DFT results

zinc-blende GeSn, biaxial ε_∥ = +1.6%, (001) plane
functional: GFN1-xTB (tight binding)
volume: 29 Å³ per atom

hexagonal Al₂CGe (space group No. 194)
functional: PBEsol
volume: 13 Å³ per atom

tetragonal AlGeLa (space group No. 109), external pressure of 1 GPa
functional: PBEsol
volume: 23 Å³ per atom
lab value: AlGeLa (I41md) at ambient pressure: volume = 23.23 Å³/atom (diffraction)

KLiTe (space group P4/nmm), at 1 GPa
functional: vdW-DF-C09
volume: 28 Å³ per atom
lab value: KLiTe (P4/nmm) at ambient pressure: volume = 30.12 Å³/atom (diffraction)

rhombohedral GaInN₂ (space group No. 166), +1% strain applied along the [0001] axis
functional: GFN1-xTB (tight binding)
volume: 13 Å³ per atom

cubic Al₂LiRu (space group No. 225)
functional: LDA
volume: 13 Å³ per atom

B2 AlRu
functional: r2SCAN
volume: 13 Å³ per atom
lab value: volume = 13.39 Å³/atom (diffraction)

tetragonal C₄NbTa₂Ti (space group No. 119)
functional: PBEsol
volume: 11 Å³ per atom